* MnZnS₂ [No. 156], spins alternating (10-10) planes: LDA calculated band-gap energy 1.0 eV
* RuCoIr6 [P4/mmm], at 10 GPa: PBEsol calculated band-gap energy 0.0 eV
* Mo₅Ir₃Ni₂ [No. 8], at 10 GPa: HSE06 calculated band-gap energy 0.0 eV
* PdCo₂PtGe₂ [No. 38]: PBEsol+DMFT calculated band-gap energy 0.0 eV
* MoReTe₄ [No. 187]: mBEEF calculated band-gap energy 0.0 eV
* CaAuZn₂Ga [No. 107], on the lattice of SrAuZn2Ga: MGGAC calculated band-gap energy 0.0 eV
* TiV₂SnS₈ [No. 10]: rVV10 calculated band-gap energy 0.0 eV
* MgCdTeSe [No. 123]: MS2 calculated band-gap energy 0.0 eV
* SbNS₂F₆ [No. 12], at 2 GPa: rev-vdW-DF2 calculated band-gap energy 2.3 eV
* NaLiNb₂Te₄ [No. 164], on the lattice of NaLiNb2Se4: HSE06 calculated band-gap energy 0.9 eV
* strontium silicofluoride (SrSiF₆) [No. 148]: PBEsol calculated band-gap energy 7.2 eV
* Zr₂Ir₂Al₃Ga [No. 8]: LDA calculated band-gap energy 0.0 eV
* Mg₂PbZnSe₄ [No. 6]: HSE06 calculated band-gap energy 1.6 eV
* Cu₂GaAlSe₄ [No. 42]: LDA (remark: doubtful: the gap is so narrow that the bands may be crossed or inverted) calculated band-gap energy 0.1 eV [experiment: CuAl0.5Ga0.5Se2 (alloy): band gap = 2.21 eV (single crystal, 10 K, from A exciton series, wavelength-modulated reflectivity)]
* TaW2ReS8 [Cm], +2% uniaxial strain along [001]: r2SCAN+D3(BJ) calculated band-gap energy 0.0 eV
* Hg₂GeSe₄ [No. 121]: GW (G0W0 from r2SCAN) calculated band-gap energy 1.5 eV [experiment: Hg2GeSe4 (low-temperature tetragonal, I-4): band gap = 1.17 eV]
* cubic perovskite strontium tin oxide, +3% biaxial strain in the (111) plane, other dimensions held: r²SCAN (remark: doubtful: two programs disagree under PBEsol) calculated band-gap energy 1.3 eV [experiment: unstrained SrSnO3 (Pnma): band gap = 4.1 eV]
* CaFeNiSi₂ [No. 22]: r2SCAN+rVV10 calculated band-gap energy 0.0 eV
* Sr₂CuMnO₃Se [No. 129]: r²SCAN calculated band-gap energy 0.0 eV
* Y₄InGaN₂ [No. 187]: MS0 calculated band-gap energy 0.0 eV
* CdZrN₂ [No. 141], on the lattice of MgZrN2: HSEsol calculated band-gap energy 1.1 eV
* CClN [No. 59], at 1.5 GPa: LAK calculated band-gap energy 6.0 eV
* Be₂Mg₃Se₂Te₃ [No. 160], -1% biaxial strain in the (0001) plane: B3LYP calculated band-gap energy 2.7 eV
* cubic rubidium trifluorocadmate: DD-r2SCANH calculated band-gap energy 8.0 eV